compound	space group	case	method	computed band gap [eV]	experiment
delta-Ni5Ga3	-	uniaxially strained by -1% along [001]	r²SCAN	0.00	-
WMoSe2Te2	Imm2	+3% [001] uniaxial strain, lateral dimensions fixed	PBE+D3(BJ)	0.59	-
Ga4Al4P3As5	Pm	uniaxially strained by +1.6% along [010]	HSE06@PBE	1.68	-
MgCdZnO3	P-3m1	-	GW (G₀W₀@PBE)	2.25	-
SnSSe	C2/m	-	HSE06@PBE	1.37	SnSSe (alloy, P-3m1): band gap = 1.59 eV (nanostructure, diffuse reflectance)
Ta4MoS10	-	2D form, under an in-plane biaxial strain of +3.2%	PBE	0.00	-
SnS2	I-42d	-	PBE+D3(BJ)	1.60	SnS2 (CdI2 type, P-3m1): band gap = 2.22 eV (single crystal, 300 K, indirect, allowed transitions, optical absorption)
RbClF2	R-3m	-	PBEsol	3.44	-
KTiOSe	Pmm2	in the unit cell of RbTiOSe	vdW-DF2	0.00	-
ZrSe2	-	sheet, on the lattice of VSe2	WC	0.00	-
Hf2Zr2NbC3N2	Imm2	(100) in-plane biaxial strain of -4.5%	r²SCAN	0.00	-
α-CaH2	-	-	PBE0@PBE	4.87	-